Simulation summary

1T-hafnium disulphide in #164, 2D slab, 5L / DFT-LDA / electron affinity: 5.5 eV
orthorhombic SnS (tin(II) sulfide) in #62, (0 1 0) face, 6.0 Å thick film / GGA-PBE (remark: doubtful: it includes the strain energy of another functional's geometry) / E_surf: 0.4 J/m^2
tetragonal Fe₄Co in #139, (0 0 1) face, 14.3 Å thick film / r2SCAN+rVV10 / magnetic moment per atom: 2.6 μB per atom
gamma-TiCu in P4/nmm, (001) surface, 11.7 Å film / GGA-PBEsol / WF: 4.3 eV
monoclinic In₂Al₂Se₃Te₃ in #6, 2D slab, 2L / PBE+D3(BJ) / cleavage energy: 0.3 J/m^2
orthorhombic TaNbP₂ in #44 / GGA-PBE / unit-cell parameter a: 3.334 Å / cell length b: 3.348 Å / unit cell dimension c: 11.43 Å / theoretical density: 8.743 g/cm3 / ⟨d_NN⟩: 2.537 Å / smallest interatomic separation: 2.536 Å
trigonal Ga₃AlAs₄ in #156, neutral vacant Ga site (Va(Ga)) (site 1 of 3), 32-atom supercell, elemental reference states / optB88-vdW (remark: doubtful: it includes the strain energy of another functional's geometry) / ΔE_f: 3.0 eV
trigonal HfPtSSe₃ in #156, I substitutional on Se (I(Se)) (site 1 of 3), substitution level 1/12 / PBE+D3(BJ) / unit-cell parameter a: 3.696 Å / unit cell dimension c: 11.30 Å / average bond length at the dopant site (3 nearest neighbors): 2.699 Å / change in average atomic volume: 1.329 %
trigonal InGaSSe in #156, Cl substitutional on S (Cl(S)) (next to 3 In), substitution level 1/8 / MACE-MPA-0+D3(BJ) (machine-learned potential) / ΔE_sub: -0.3 eV
hexagonal TaInSe₂ in #187 / GGA-PBEsol / average volume per atom: 23 Å³ per atom
trigonal GeSi₃C₃Sn in #156, N substitutional on C (N(C)) (next to 4 Si), 16.7% N substitution / SCAN / DOS within ~0.4 eV of E_F: 0.148 states/eV per atom
rhombohedral GeSb₂SeTe₃ in #160, 2D slab, 1 monolayer / HSE (remark: doubtful) / electron affinity: 4.0 eV
monoclinic Ge₂STe in #8 / r²SCAN / calculated E_g^dir: 0.900 eV
orthorhombic HfPtGe₂ in #31, (1 0 0) face, 3.9 Å thick film / GGA-PBE / E_surf: 1.1 J/m^2
trigonal InAl₂P₃ in #156, neutral vacant P site (Va(P)) (next to 3 Al and 1 In), -2.4% biaxial strain in the (0001) plane (cubic {111}), 24-atom supercell / PBE0 (remark: doubtful) / total spin magnetic moment of the cell: 0.500 μB / maximum local spin moment: 0.034 μB
ZnInAlS4 in R3m, Ga substituting for In, 1 in 4 / mBJ (remark: doubtful) / calculated widest gap in the density of states around E_F: 2.432 eV
monoclinic HfSSe in #12, 2D slab, 2L / PBE+D3(BJ) / E_vac − E_VBM: 5.7 eV
rhombohedral InAl₃O₆ in #146 / MACE-MPA-0 (machine-learned potential) / formation energy from the elements: -2.8 eV atom⁻¹
rhombohedral CdScInO₄ in #160, (112̄0) face, 8.7 Å thick film / DFT-LDA / E_vac − E_VBM: 5.8 eV
monoclinic Bi₂Sb₂Te₅Se in #8, 2D slab, 1 monolayer / PBE+D3(BJ) / calculated VBM–CBM gap: 0.8 eV
monoclinic HfTiNb₄Mn₂P₄ in #6 / GGA-PBEsol / average volume per atom: 14 Å³ per atom
orthorhombic Ga₅P₂As₃ in #44 / DFT-LDA / calculated VBM–CBM gap: 0.7 eV [observed: GaAs0.6P0.4 (alloy, F-43m): band gap 1.91 eV (300 K)]
CaAgPO4 in Cmcm, Cd substituting for Ag, 1 in 4 / BLYP / calculated widest gap in the density of states around E_F: 1.574 eV / calculated HOMO-LUMO energy gap ΔE_HL: 0.000 eV
rhombohedral CsRbH₂ in #166 / WC / calculated widest gap in the density of states around E_F: 2.395 eV / calculated HOMO-LUMO energy gap ΔE_HL: 2.395 eV
monoclinic Bi₂Sb₄Se₆Te₃ in #12, 2D slab, 2L / DFT-LDA / calculated VBM–CBM gap: 0.4 eV
rock-salt strontium telluride in #225 / PW91 / calculated VBM–CBM gap: 1.6 eV [observed: smallest direct gap 3.6 eV (optical spectroscopy)]
hexagonal BN (boron nitride) in #187 / PET-MAD-S 1.6 (machine-learned potential) (remark: doubtful: it includes the strain energy of another functional's geometry) / formation energy from the elements: -1.4 eV atom⁻¹ [observed: BN (phase not stated): formation enthalpy -252 kJ/mol (298 K)]
β-NaFeO2-type zinc germanium nitride, (1 0 0) face, 10.9 Å thick film / HSE06@PBE / calculated E_g^dir: 2.314 eV [observed: bulk ZnGeN2 (Pna21): band gap 3.42 eV (powder)]
LaIn3, (111) film, about 8 Å thick / GGA-PBEsol / unit-cell parameter a: 6.651 Å / ⟨d_NN⟩: 3.194 Å / vertical height h between the lowest and highest atoms: 5.389 Å
Hf2CSi in Pmn21, (100) surface, 6.4 Å film / GGA-PBE / DOS within ~0.2 eV of E_F: 0.373 states/eV per atom
tetragonal LiFeAs (lithium iron arsenide) in #129 / GGA-PBEsol / unit-cell parameter a: 3.733 Å / unit cell dimension c: 6.060 Å [observed: a = 3.77, c = 6.351 Å (tetragonal, powder X-ray diffraction)]
IrSn4 in Ccce / WC / DOS within ~0.2 eV of E_F: 0.406 states/eV per atom